First-principles data

## O₃SrTi (R3m)
rigid-ion Morse (force field) results
remark: doubtful; without LO-TO splitting
ω_max(Γ): 688 1/cm
lab value: O3SrTi (cubic perovskite, Pm-3m): highest zone-centre phonon = 544 cm⁻¹ (single crystal, 300 K, infrared ellipsometry)

## S₂Sn (Fm-3m)
r2SCAN results
density of electronic states g(E) within roughly 0.2 eV on either side of the Fermi level: 0.822 states/eV per atom

## HfNi₆Zr (P-6m2), -1.5% biaxial strain parallel to (10-10)
PET-OMat-S (machine-learned potential) results
mean atomic volume: 13 Å3/atom

## Cr₂SSe (P3m1)
PBEsol results
calculated band gap: 0.0 eV

## HfPtSi4 (Amm2)
PBEsol results
formation energy from the elements: -0.3 eV per atom

## B₂FeMnO₆ (P-1)
PBE+U results
net spin moment: 0.0 μB per atom

## Ge₅Sn₃ (P3m1), -3.6% uniaxial deformation along [0001]
PBE0 results
remark: doubtful: the step to a band edge, which was taken from another method's bands, may not hold here
calculated band gap: 0.3 eV

## PbSiAs2 (R3m)
PBEsol+D3(BJ) results
remark: doubtful
average v_F: 4.862 10⁵ m/s